Calculated properties

Li4Sr in P6_3/mmc, #194, +2.4% uniaxial strain parallel to [0001] by PBE → near-Fermi-level density of states (DOS, window half-width ≈ 0.4 eV) 0.639 states/eV per atom, strain energy 0.750 meV/atom, uniaxial stress σ (positive in tension) 0.264 GPa
ordered Ge0.75Sn0.25S2 in P-4m2, #115, at the lattice parameters of Hf3SnS8 by rev-vdW-DF2 → near-Fermi-level density of states (DOS, window half-width ≈ 0.4 eV) 0.410 states/eV per atom
CdSn3Cu2O6 in P4mm, #99, ε_biax = -2.25% in the (001) plane by r2SCAN+rVV10 → near-Fermi-level density of states (DOS, window half-width ≈ 0.4 eV) 0.200 states/eV per atom, spin polarization near the Fermi level -6.79 %, maximum atom-resolved spin moment 0.284 μB
NbFe6Ge6 in P6/mmm, #191 by PBE → near-Fermi-level density of states (DOS, window half-width ≈ 0.4 eV) 0.939 states/eV per atom, spin polarization near the Fermi level -34.36 %, maximum atom-resolved spin moment 1.472 μB; vs experimental value: ordered moment = 2.05 μB (for Fe, 2 K, powder neutron diffraction)